{"compound": "rhombohedral Al3InO6", "space_group": "R3", "system": "neutral Li_i center, 40-atom supercell, elemental reference states", "method": "r2SCAN", "remark": "doubtful: it includes the strain energy of another functional's geometry", "E_form [eV]": 1.07}
{"compound": "orthorhombic Bi3Rb2", "space_group": "Fmmm", "system": "neutral V_Bi center (6-fold site), cell size N_atoms = 30", "method": "LDA", "D(E) averaged from about 0.4 eV below to about 0.4 eV above E_F [states/eV per atom]": 0.496}
{"compound": "romarchite (tin monoxide)", "system": "Ga_Sn center, sublattice concentration 1/16", "method": "LDA", "remark": "doubtful: it includes the strain energy of another functional's geometry", "ΔE_sub [eV]": 0.26}
{"compound": "CuAl2S4", "system": "sheet", "method": "PBE+D3", "D(E) averaged from about 0.4 eV below to about 0.4 eV above E_F [states/eV per atom]": 0.375}
{"compound": "hexagonal silicon carbide(11-20)", "space_group": "P-6m2", "system": "7.7 Å thin film", "method": "PBE", "conduction band minimum below the vacuum level [eV]": 4.34, "experiment": "SiC (6H, P63mc): electron affinity = 3.45 eV"}
{"compound": "Ru2Ni2SiGe", "space_group": "P3m1", "system": "(11-20) surface, 8.2 Å film", "method": "PBE", "work function [eV]": 4.78}
{"compound": "BiSb3Te6", "space_group": "Cm", "system": "neutral Sb vacancy (site 2 of 3), 30-atom cell, from the pure elements", "method": "optB88-vdW", "E_form [eV]": 1.91}
{"compound": "rhombohedral germanium selenide", "space_group": "R3m", "system": "neutral Cu_i center, in the selenium-rich limit, using a cell of 32 atoms", "method": "PET-OMAD-S (machine-learned potential)", "E_form [eV]": 0.98}
{"compound": "monoclinic CGe3Si6", "space_group": "Cm", "method": "PBEsol", "average distance from Ge to its 4 nearest neighbors [Å]": 2.335, "average distance from C to its 4 nearest neighbors [Å]": 2.063}
{"compound": "In3Al2P2As3", "space_group": "R3m", "method": "PBEsol", "volume [Å³ per atom]": 24.9}
{"compound": "monoclinic AlGaO3(100)", "system": "11.5 Å thin film", "method": "PBE0@PBE", "theoretical energy gap [eV]": 5.91, "experiment": "AlGaO3 (alloy, R-3c): band gap = 6.45 eV (film, XPS energy-loss onset)"}
{"compound": "TiTaO4", "space_group": "I41md", "method": "HSE06", "theoretical energy gap [eV]": 1.73}